Calculated properties

Q: What does HSEsol give for CsMgF3 in Pm-3m?
A: The calculated smallest direct gap is 8.953 eV.

Task: estimate the HSE06@PBE result for In₂GeSiO₇ in #8 (+2% equibiaxial strain in (010)).
Answer: calculated smallest direct gap 4.149 eV

Q: What does PBE0@PBE give for CsKCl2 in R-3m (+0.5% biaxial strain in the (0001) plane)?
A: The calculated smallest direct gap is 7.093 eV.

Task: estimate the HSE06@PBE result for Zr₂SrBaO₆ in #25 (-3% [100] uniaxial strain, lateral dimensions fixed).
Answer: calculated smallest direct gap 5.540 eV

Q: What does GW (G0W0 from LDA) give for InGaP2 in P3m1 (+2.4% biaxial strain in the (0001) plane)?
A: The calculated smallest direct gap is 0.971 eV.
Measurements on unstrained Ga0.5In0.5P (alloy, F-43m) find a band gap of 1.98 eV.

Task: estimate the LAK result for FeGa3 in P42/mnm.
Answer: calculated smallest direct gap 1.100 eV

Task: estimate the LDA result for cubic perovskite MgAgF₃ in #221.
Answer: calculated smallest direct gap 2.516 eV

Q: What does PBE give for B3PSb2 in P3m1 (-1% biaxial strain in the (0001) plane)?
A: The calculated smallest direct gap is 1.107 eV.

Q: What does GLLB-SC give for GeSi₂O₆ in #5 (ε_[001] = -1.2%, uniaxial)?
A: The calculated smallest direct gap is 8.242 eV.

Q: What does PBE0@PBE give for Zr₂SrCaO₆ in #65?
A: The calculated smallest direct gap is 5.990 eV.

Task: estimate the GW (G0W0 from LDA) result for CsCl-type CsBr in Pm-3m.
Answer: calculated smallest direct gap 6.541 eV
Experimentally, it has a band gap of 7.3 eV.

Task: estimate the PBEsol result for ordered AlP₀.₅Sb₀.₅ in #160.
Answer: calculated smallest direct gap 0.406 eV

Q: What does PBEsol give for ordered Mg₀.₅Zn₀.₅O in #5 (ε_[010] = +1.5%, uniaxial)?
A: The calculated smallest direct gap is 1.803 eV.
In the lab, Mg0.5Zn0.5O (alloy, P63mc) shows a band gap of 4.5 eV (film).

Q: What does PBE give for SnSi3 in P3m1 (remark: doubtful: the gap is so narrow that the bands may be crossed or inverted)?
A: The calculated smallest direct gap is 0.028 eV.

Task: estimate the PBE result for lead metatantalate (PbTa₂O₆) in #146.
Answer: calculated smallest direct gap 3.194 eV

Q: What does GW (G0W0 from PBE) give for ordered Mg₀.₇₅Zn₀.₂₅O in #221 (ε_[111] = +2.4%, uniaxial)?
A: The calculated smallest direct gap is 5.243 eV.

Task: estimate the PBE+D3(BJ) result for ordered GaSe₀.₂₅S₀.₇₅ in #156 (-0.75% equibiaxial strain in (0001)).
Answer: calculated smallest direct gap 1.516 eV

Q: What does r2SCAN give for HfSn2O6 in I4/mmm?
A: The calculated smallest direct gap is 1.672 eV.

Task: estimate the HSE03 result for Ti₂BiCsO₆ in #123.
Answer: calculated smallest direct gap 2.959 eV

Q: What does PBEsol give for scandium orthoaluminate (ScAlO₃) in #155?
A: The calculated smallest direct gap is 4.537 eV.

Task: estimate the HSE06 result for Al₄TeSeS₂ in #156 (+1% equibiaxial strain in (0001)).
Answer: calculated smallest direct gap 1.956 eV

Q: What does PBE0@PBE give for ZrSi₂N₄ in #6 (keeping the GeSi₂N₄ lattice)?
A: The calculated smallest direct gap is 3.443 eV.

Q: What does HSE03 give for ordered Ge₀.₅Si₀.₅O₂ in #65 (keeping the SnSiO₄ lattice)?
A: The calculated smallest direct gap is 2.682 eV.

Q: What does vdW-DF-cx give for AlInO₃ in #140?
A: The calculated smallest direct gap is 0.700 eV.